DFT results

Calculations on a neutral Ag vacancy (site 2 of 3) in Pt2Ag3 [P2/m] (30-atom cell, Pt-rich) with DFT (PBEsol) yield a defect formation enthalpy ΔHf of 1.28 eV.
With DFT-LDA, we obtain for substitutional phosphorus on the sulfur site (P(S)) in Al₂SSe₂ [I4₁md] (site fraction 1/6) a net spin magnetic moment per cell of 1 μ_B and a maximum local spin moment of 0.320 μ_B.
With PET-OMat-S (machine-learned potential), we obtain for Sc3Mn2CuPb3 [Amm2] a G_Hill of 27.94 GPa, a Hill-averaged Young's modulus of 73.85 GPa, a Γ-point frequency of the computational cell's topmost phonon branch of 197.1 cm⁻¹, a Poisson's ratio (Hill) of 0.322, a polycrystalline P-wave velocity of 3.608 km s⁻¹ and an isotropic aggregate VS of 1.851 km s⁻¹.
Calculations on the (110) surface of Mg4AgIn5 [P4/mmm] (4.5 Å film) with HSE06 hybrid DFT yield an electron work function of 3.97 eV.
Calculations on Ga₆P₅Sb [Cm] with mBEEF (remark: doubtful: it includes the strain energy of another functional's geometry) yield an E_form of -0.25 eV per atom.
Calculations on Zr₆Sc₂Si [Immm] with MACE-MPA-0 (machine-learned potential) yield a cell volume per atom of 21.7 Å^3/atom.
With DFT-LDA, we obtain for the neutral scandium self-interstitial (Scᵢ) in Sc₄Sn₃ [I4̄3d] (Sn-rich case, periodic cell with 28 atoms) (remark: doubtful: it includes the strain energy of another functional's geometry) a defect formation enthalpy ΔHf of 2.93 eV.
With r2SCAN+D3(BJ), we obtain for ScNbO4 [C2/m] an E_form of -3.35 eV per atom.
Calculations on substitutional antimony on the zinc site (Sb(Zn)) in Cd₃ZnO₄ [Pmn2₁] (site fraction 1/4) with DFT (PBEsol) (remark: doubtful) yield a substitutional energy of 0.98 eV.
With LAK, we obtain for MgPtSn [F-43m] a density of states within about 0.4 eV of the Fermi energy of 0.411 states/eV per atom.
With HISS, we obtain for a (110) film of Ba2AuP (about 8 Å thick (on the ordered crystal's own axes), with As for the outermost P) a calculated bandgap of 0.67 eV.
Calculations on neutral antisite tantalum on the antimony sublattice (Ta(Sb)) in Ta₅Sb₄ [I4/m] (27-site supercell) with HSE06 hybrid DFT yield a density of states within about 0.4 eV of the Fermi energy of 0.396 states/eV per atom.
With HSE06 hybrid DFT, we obtain for a two-dimensional (2D) nanosheet of Mo₂VSe₆ [Cm] (2 monolayers) (remark: doubtful) a calculated bandgap of 0.56 eV.
With HSE06 hybrid DFT, we obtain for a (110) slab of MnCo₃B₂ [Fmm2] (3.6 Å thick) a density of states within about 0.2 eV of the Fermi energy of 0.285 states/eV per atom, a spin polarisation near the Fermi level of 10.13 % and a maximum local spin moment of 4.013 μ_B.
Calculations on substitutional iron on the tantalum site (Fe(Ta)) (site 2 of 2) in tantalum triselenide (TaSe₃) [P2₁/m] (site fraction 1/8) with HSE06 hybrid DFT yield a density of states within about 0.4 eV of the Fermi energy of 0.182 states/eV per atom, a spin polarisation near the Fermi level of 7.80 %, a net spin magnetic moment per cell of 3.558 μ_B and a maximum local spin moment of 3.716 μ_B.
Calculations on Hg substituting for Zn (site 1 of 2) in CdZn4O5 [I-4m2] (1 in 20) with r2SCAN meta-GGA yield a substitutional energy of 2.98 eV.
Calculations on Cu₅Sn [F4̄3m] with LAK yield a density of states within about 0.4 eV of the Fermi energy of 0.374 states/eV per atom.
Calculations on In3Ga2PSb4 [R3m] with MACE-MPA-0 (machine-learned potential) yield a cell volume per atom of 31.8 Å^3/atom.
Calculations on Ta₄CrCo₇ [Cm] (small pair separation) with HSE06 hybrid DFT (remark: doubtful: the cells may be in different spin or electronic states, so their differences needn't come from the stated change) yield a density of states within about 0.4 eV of the Fermi energy of 0.686 states/eV per atom.
With r2SCAN meta-GGA, we obtain for Sr2PAt [R-3m] a c44 of 17.68 GPa, a Poisson's ratio (Hill) of 0.240, a polycrystalline P-wave velocity of 3.419 km s⁻¹, an isotropic aggregate VS of 2.000 km s⁻¹ and a Debye temperature from elastic wave velocities of 199.8 K.
Calculations on a (101̄1) slab of elemental ruthenium (Ru) (10.2 Å thick) with DFT (PBEsol) yield a specific surface energy of 3.38 J/m^2.
Calculations on neutral antisite indium on the sodium sublattice (In(Na)) in KNaIn₂I₄ [P2/m] (32-site supercell) with HSE06 hybrid DFT yield an average outward movement of the atoms coordinating the defect site of 0.148 Å and a largest host-atom relaxation distance of 0.162 Å.
With DFT (PBEsol), we obtain for the (110) surface of BaPdSn [P213] (10.0 Å film) a calculated bandgap of 0.00 eV.
Calculations on Li substituting for Cu (site 1 of 2) in Ba2YCu4O8 [Cmmm] (25% Li) with AM05 yield a density of states within about 0.4 eV of the Fermi energy of 0.614 states/eV per atom.
With r2SCAN meta-GGA, we obtain for substitutional sulfur on the chlorine site (S(Cl)) (site 1 of 2) in Na₂PbMnCl₆ [R3] (site fraction 1/24) a substitutional energy of 2.54 eV.
With SCAN+rVV10, we obtain for ZrRhAs [P31m] a density of states within about 0.4 eV of the Fermi energy of 0.488 states/eV per atom.
Calculations on a neutral hydrogen interstitial defect (Hᵢ) in CsRbCdHgSb₂ [P3m1] (24-atom simulation cell, with respect to the elemental phases) with AM05 (remark: doubtful: it includes the strain energy of another functional's geometry) yield a defect formation enthalpy ΔHf of 0.84 eV.
Calculations on a two-dimensional (2D) nanosheet of Sb₂SeTe₂ [C2/m] (1 monolayer) with HSE06+D3 yield a calculated minimum direct band gap of 1.176 eV. In experiments on bulk Sb2SeTe2 (alloy, R-3m), the band gap is 0.42 eV (98 K, FTIR).
With DFT (PBEsol), we obtain for a (112̄0) slab of TlMnAsI₆ [P312] (11.0 Å thick) a maximum local spin moment of 4.393 μ_B.
With DFT (PBEsol), we obtain for a (010) slab of double perovskite LiLa₂ReO₆ (8.5 Å thick) a magnetic moment per atom of 0.20 μ_B/atom.
Calculations on a (110) film of LuCd (about 13 Å thick) with DFT (PBEsol) yield an electron work function of 3.90 eV.
With DFT-LDA, we obtain for LaNiGe₂ [Cmcm] (remark: doubtful: it includes the strain energy of another functional's geometry) an E_form of -0.83 eV per atom.